Calculated properties

## TaHfBa<sub>2</sub>O<sub>6</sub> (Fm-3m)
DFT-PBEsol results
volume: 14 Å³ per atom

## NaScO2 (I-42d)
PET-OMat-S (machine-learned potential) results
volume: 16 Å³ per atom
measured: NaScO2 (R-3m): volume 11.77 Å³/atom (diffraction)

## SbSO (I4/mmm)
r²SCAN+D3(BJ)-ATM results
volume: 17 Å³ per atom

## solid hydrogen peroxide (HO)
PET-OMat-S+D3(BJ) (machine-learned potential) results
volume: 8 Å³ per atom
measured: volume 8.24 Å³/atom (diffraction)

## GaAlN2 (P4/nmm), +1.6% biaxial strain in the (001) plane
revTPSS results
volume: 9 Å³ per atom

## GaPdCoTi (I-4m2), pressurized to 4 GPa
DFT-PBEsol results
volume: 13 Å³ per atom

## LiNb3O8 (Cm), at 2 GPa
DFT-PBEsol results
volume: 13 Å³ per atom
measured: LiNb3O8 (P21/c) at ambient pressure: volume 11.40 Å³/atom (diffraction)

## FeIr7 (Fm-3m), at 20 GPa
SevenNet-l3i5 (machine-learned potential) results
remark: not the ground state
volume: 13 Å³ per atom

## BaGe<sub>2</sub>Te<sub>3</sub> (P-3m1)
MS-B86bl results
volume: 32 Å³ per atom

## ordered Ge<sub>0.25</sub>Si<sub>0.75</sub> (R-3m)
r²SCANh results
volume: 21 Å³ per atom

## ordered In<sub>0.2</sub>Ga<sub>0.6</sub>Al<sub>0.2</sub>N (R3m), +1.6% isotropic strain within the (0001) plane
HISS results
volume: 12 Å³ per atom

## Al<sub>4</sub>Co<sub>3</sub>Pt (P4/mmm)
mBEEF results
volume: 12 Å³ per atom

## Lu2Ni2Ga (Immm)
SevenNet-l3i5 (machine-learned potential) results
volume: 18 Å³ per atom

## InAuNi<sub>2</sub> (P4/mmm)
PET-OMat-S (machine-learned potential) results
volume: 15 Å³ per atom

## ZnCsRbO<sub>2</sub> (I4mm)
SevenNet-l3i5 (machine-learned potential) results
volume: 26 Å³ per atom

## beta1-Cu3Al (Fm-3m), +1.5% uniaxial strain along [111]
BLYP results
volume: 13 Å³ per atom